First-principles data

[HSE] I12 Na1 Ru1 Sc6 (R3, rhombohedral): computed energy gap = 1.19 eV
[HSE] Cl2 Li1 P1 Zn2 (I-4m2, tetragonal): computed energy gap = 2.92 eV
[a learned potential, on slabs that it relaxed and DFT didn't] strontium pyrotantalate (Cmc2_1, orthorhombic): weighted surface energy ⟨γ⟩ from the Wulff construction (slabs optimised with an ML potential, not with DFT) = 1.02 J/m^2, relative area of the predominant {hkl} family on the equilibrium crystal shape (ECS), from MLIP-optimized slabs without DFT reoptimization = 43 %, flatness of the Wulff construction from slabs optimized with a machine-learned interatomic potential and not with DFT = 1.91, elongation of the Wulff construction from slabs optimized with a machine learning interatomic potential but not with DFT = 1.18, Wulff particle sphericity Ψ (surface slabs relaxed by a machine-learning force field, not DFT) = 0.83
[r2SCAN+rVV10] C1 S7 Si1 Tl6 (P1, triclinic), no spin: volume = 26.1 Å3/atom
[r²SCAN] pyrochlore Tl2Pt2O7: net magnetic moment μ = 0.00 μB/atom
[r²SCAN] In26 Li1 P26 W1 (F-43m, cubic), (110)-oriented surface: IP = 5.39 eV
[r²SCAN] Co3 Fe1 Mn4 (Immm, orthorhombic), (112)-oriented surface: surface energy = 2.51 J/m^2
[r²SCAN] Ga5 Hf1 N7 Zn1 (C222, orthorhombic), (101)-oriented surface: surface energy = 1.86 J/m^2
[r²SCAN] B1 Fe2 Mn2 Sb2 (I4/m, tetragonal): maximum magnetic moment on an individual atom = 3.05 μ_B, μ_0M_s = 1.21 T, magnitude of the spin polarisation of the Fermi-level density of states = 22 %, magnetic energy difference ΔE = E_other − EFM (lowest-energy other order) = 28 meV per magnetic atom
[r²SCAN] MnAsO4 (P21/c): volume = 12.0 Å3/atom; vs measured: volume = 11.89 Å³/atom (293 K, diffraction)
[r2SCAN+rVV10] Sb1 Sn1 Te3 (P2_1/m, monoclinic): volume = 32.4 Å3/atom
[r²SCAN] In5 Rh6 Ta1 (P2/m, monoclinic): calculated density = 11.60 g/cm^3, E_compound − E_competing phases = 4 meV/atom, E_coh = 4.92 eV atom⁻¹, density of states at the Fermi energy = 0.36 per eV per atom
[r²SCAN] dihafnium selenide (P6_3/mmc, hexagonal): incompressibility = 124 GPa
[r²SCAN] Ge3 P1 Si4 Zr4 (Amm2, orthorhombic): volume = 17.3 Å3/atom
[r2SCAN+rVV10] arsenic(V) sulfide (Fdd2, orthorhombic): net magnetic moment μ = 0.00 μB/atom
[r²SCAN] Si3N4 (P2/m): formation energy = -1.19 eV atom⁻¹; vs measured: Si3N4 (P63): formation enthalpy = -828 kJ/mol (powder, 298.15 K, fluorine combustion calorimetry)
[HSE] CuHgBeAlTe4 (I-4): computed smallest direct gap = 1.82 eV, computed SOC-corrected band gap = 1.58 eV
[GGA-PBEsol] La3 N1 Sn1 (R-3m, rhombohedral): net magnetic moment μ = 0.00 μB/atom
[HSE] NaTaTe2 (P63/mmc): computed smallest direct gap = 1.14 eV, computed SOC-corrected band gap = 0.58 eV
[r²SCAN] Ge1 Sn2 Y1 (Cmcm, orthorhombic), (041)-oriented surface: work function φ = 4.21 eV
[r2SCAN+rVV10] sodium nitrate (P4_332, cubic): formation energy = -0.97 eV atom⁻¹; vs measured: NaNO3 (R-3c): formation enthalpy = -467 kJ/mol, or -0.968 eV/atom (298 K)
[r²SCAN] B6 In2 O12 Sn1 (R-3, rhombohedral): computed smallest direct gap = 4.11 eV
[HSE] Au2 O3 Si1 (P4_1, tetragonal): computed energy gap = 2.90 eV
[vdW-DF-cx] F3 O3 Sb1 Se1 (P3, trigonal): calculated density = 4.55 g/cm^3